First-principles data

[GGA-PBEsol] MnBe₃Se₄ (P-43m, cubic) (remark: not the ground state): isotropic aggregate V_P = 5.121 km s⁻¹, polycrystalline transverse sound velocity = 2.732 km s⁻¹, Θ_D (elastic) = 342.6 K, orientationally averaged effective hole mass (harmonic average) = 0.696 mₑ
[GGA-PBEsol] MnPt2Cu6 (C2/m) (remark: not the ground state): isotropic aggregate V_P = 4.677 km s⁻¹, polycrystalline transverse sound velocity = 2.261 km s⁻¹, Θ_D (elastic) = 326.8 K
[GGA-PBEsol] Nb₂Co₇ (C2/m, monoclinic): isotropic aggregate V_P = 6.128 km s⁻¹, polycrystalline transverse sound velocity = 3.084 km s⁻¹, Θ_D (elastic) = 454.1 K
[GGA-PBEsol] Hf2WAlGa2 (C2/m): isotropic aggregate V_P = 4.925 km s⁻¹, polycrystalline transverse sound velocity = 2.842 km s⁻¹, Θ_D (elastic) = 366.2 K
[r²SCAN] In6Ga2PtO8 (Fm-3m): isotropic aggregate V_P = 5.432 km s⁻¹, polycrystalline transverse sound velocity = 2.802 km s⁻¹, Θ_D (elastic) = 380.1 K
[HSEsol] CsRbPdSe₂ (C2/m, monoclinic): isotropic aggregate V_P = 2.995 km s⁻¹, polycrystalline transverse sound velocity = 1.556 km s⁻¹, Θ_D (elastic) = 167.0 K
[GGA-PBEsol] Na₆CrFeSi₂C₂O₁₄ (Pm, monoclinic) (remark: not the ground state): isotropic aggregate V_P = 6.090 km s⁻¹, polycrystalline transverse sound velocity = 3.095 km s⁻¹, Θ_D (elastic) = 456.8 K
[r²SCAN] zincblende barium monosulfide: isotropic aggregate V_P = 3.238 km s⁻¹, polycrystalline transverse sound velocity = 1.061 km s⁻¹, Θ_D (elastic) = 102.2 K
[HSE] half-Heusler ZrNiGe (F-43m): isotropic aggregate V_P = 6.071 km s⁻¹, polycrystalline transverse sound velocity = 3.501 km s⁻¹, Θ_D (elastic) = 453.4 K
[PBEsol+D3(BJ)] Sr₂AgBi (Fm-3m, cubic): isotropic aggregate V_P = 3.343 km s⁻¹, polycrystalline transverse sound velocity = 1.972 km s⁻¹, Θ_D (elastic) = 210.6 K
[GGA-PBEsol] Ca₂Zn₄Al₃Sn (C222, orthorhombic) (remark: doubtful: it relaxed to a cell whose proportions differ from the given one's by over 8%): isotropic aggregate V_P = 5.228 km s⁻¹, polycrystalline transverse sound velocity = 3.125 km s⁻¹, Θ_D (elastic) = 383.0 K
[GGA-PBEsol] Fe₃PdNi₆ (P2₁/m, monoclinic): isotropic aggregate V_P = 5.901 km s⁻¹, polycrystalline transverse sound velocity = 2.993 km s⁻¹, Θ_D (elastic) = 447.5 K
[HSE] NaLiMnI₃Br (P1, triclinic): isotropic aggregate V_P = 1.824 km s⁻¹, polycrystalline transverse sound velocity = 0.907 km s⁻¹, Θ_D (elastic) = 88.43 K
[HSE] Hf₂WAl₂Ga (C2/m, monoclinic): isotropic aggregate V_P = 5.237 km s⁻¹, polycrystalline transverse sound velocity = 3.096 km s⁻¹, Θ_D (elastic) = 394.6 K
[PET-OMAD-S (machine-learned potential)] ordered In₀.₂₅Al₀.₅Ga₀.₂₅P₀.₅Sb₀.₅ (P1, triclinic): isotropic aggregate V_P = 4.785 km s⁻¹, polycrystalline transverse sound velocity = 2.633 km s⁻¹, Θ_D (elastic) = 297.4 K
[GGA-PBEsol] Hf₆VZn₅ (Cmmm, orthorhombic): isotropic aggregate V_P = 3.990 km s⁻¹, polycrystalline transverse sound velocity = 1.950 km s⁻¹, Θ_D (elastic) = 251.9 K
[GGA-PBEsol] Co2PdNi (I-4m2): isotropic aggregate V_P = 5.909 km s⁻¹, polycrystalline transverse sound velocity = 3.124 km s⁻¹, Θ_D (elastic) = 459.4 K
[SevenNet-0 (machine-learned potential)] MgZrPtAg (F-43m, cubic): isotropic aggregate V_P = 3.979 km s⁻¹, polycrystalline transverse sound velocity = 1.499 km s⁻¹, Θ_D (elastic) = 192.1 K
[GGA-PBEsol] Ca₄Ru₂CoIrSn₈ (Cm, monoclinic): isotropic aggregate V_P = 4.217 km s⁻¹, polycrystalline transverse sound velocity = 2.332 km s⁻¹, Θ_D (elastic) = 278.3 K
[r²SCAN] Ca₆La₃Al₂GaN₃ (C2/m, monoclinic): isotropic aggregate V_P = 5.310 km s⁻¹, polycrystalline transverse sound velocity = 3.111 km s⁻¹, Θ_D (elastic) = 354.7 K
[GGA-PBEsol] W₂Mo₂Ru₁₀AgIr (Imm2, orthorhombic): isotropic aggregate V_P = 6.356 km s⁻¹, polycrystalline transverse sound velocity = 3.602 km s⁻¹, Θ_D (elastic) = 494.8 K
[GGA-PBEsol] TiRuCoAl (F-43m): isotropic aggregate V_P = 7.102 km s⁻¹, polycrystalline transverse sound velocity = 4.060 km s⁻¹, Θ_D (elastic) = 574.3 K
[GGA-PBEsol] Mn5Al (Cmmm): isotropic aggregate V_P = 6.739 km s⁻¹, polycrystalline transverse sound velocity = 3.604 km s⁻¹, Θ_D (elastic) = 537.9 K
[r²SCAN] Li₂AgAsSe₂S₂ (Fmm2, orthorhombic): isotropic aggregate V_P = 3.705 km s⁻¹, polycrystalline transverse sound velocity = 1.809 km s⁻¹, Θ_D (elastic) = 214.2 K
[PET-OMat-S (machine-learned potential)] TaPtAl (F-43m, cubic): isotropic aggregate V_P = 4.616 km s⁻¹, polycrystalline transverse sound velocity = 2.384 km s⁻¹, Θ_D (elastic) = 300.0 K
[GGA-PBEsol] ordered Ba₀.₅Sr₀.₅HBr₂ (Pm, monoclinic): isotropic aggregate V_P = 2.841 km s⁻¹, polycrystalline transverse sound velocity = 1.497 km s⁻¹, Θ_D (elastic) = 165.8 K
[GGA-PBEsol] ordered Ni₃Si₀.₅Ge₀.₅ (Fm-3m, cubic): isotropic aggregate V_P = 6.490 km s⁻¹, polycrystalline transverse sound velocity = 3.496 km s⁻¹, Θ_D (elastic) = 527.9 K
[MACE-MPA-0 (machine-learned potential)] BaSrMgIn (F-43m, cubic): isotropic aggregate V_P = 3.416 km s⁻¹, polycrystalline transverse sound velocity = 2.062 km s⁻¹, Θ_D (elastic) = 203.8 K
[PET-MAD-S 1.6 (machine-learned potential)] Sr₂MgSn (Fm-3m, cubic): isotropic aggregate V_P = 3.448 km s⁻¹, polycrystalline transverse sound velocity = 2.037 km s⁻¹, Θ_D (elastic) = 208.1 K
[GGA-PBEsol] Rb2Li4Ac2BiSb3 (Cm): isotropic aggregate V_P = 3.042 km s⁻¹, polycrystalline transverse sound velocity = 1.881 km s⁻¹, Θ_D (elastic) = 195.7 K
[GGA-PBEsol] zinc-blende ZnS (F-43m): isotropic aggregate V_P = 5.439 km s⁻¹, polycrystalline transverse sound velocity = 2.859 km s⁻¹, Θ_D (elastic) = 355.1 K; vs measured: longitudinal speed of sound 5.51 km/s (β), transverse speed of sound 2.78 km/s (from the shear modulus and density), Debye temperature 339 K (zincblende, calorimetric, low-temperature limit)
[PET-OMat-S (machine-learned potential)] RuFeIrSi (F-43m, cubic): isotropic aggregate V_P = 5.508 km s⁻¹, polycrystalline transverse sound velocity = 2.712 km s⁻¹, Θ_D (elastic) = 384.9 K